{"formula": "pseudobrookite magnesium dititanate", "xc": "B3LYP", "calculated electronic band gap [eV]": 4.8, "lab value": "band gap 3.6 eV (298 K)"}
{"formula": "CsGdHgSe3", "sg": "Cmcm", "xc": "HSE06, corrected for spin-orbit coupling", "calculated electronic band gap [eV]": 2.3, "lab value": "band gap 2.53 eV (orthorhombic, single crystal, (001) face)"}
{"formula": "β-germanium disulfide", "case": "structure relaxed with r2SCAN+rVV10", "xc": "HSE06", "remark": "it relaxed far from the starting structure", "calculated electronic band gap [eV]": 3.5, "lab value": "GeS2 (amorphous): optical gap 3.07 eV"}
{"formula": "orpiment (arsenic trisulfide)", "sg": "#14", "case": "structure relaxed with r2SCAN+rVV10", "xc": "QSGW", "calculated electronic band gap [eV]": 3.4, "lab value": "band gap 2.7 eV (monoclinic alpha (orpiment), optical absorption)"}
{"formula": "scheelite-type BaWO4", "sg": "I41/a", "case": "on the r2SCAN structure", "xc": "G₀W₀@PBE", "calculated electronic band gap [eV]": 7.1}
{"formula": "CdI2-type vanadium(II) chloride", "xc": "r2SCAN+D4", "calculated electronic band gap [eV]": 2.5}
{"formula": "Cs2 Mg1 Se8 Sn3", "sg": "#19", "xc": "r2SCAN+rVV10, corrected for spin-orbit coupling", "calculated electronic band gap [eV]": 1.6, "lab value": "band gap 1.92 eV (orthorhombic)"}
{"formula": "barium manganese arsenide", "sg": "#139", "xc": "HSE06", "calculated electronic band gap [eV]": 1.1, "lab value": "band gap 0.86 eV (single crystal, infrared transmission)"}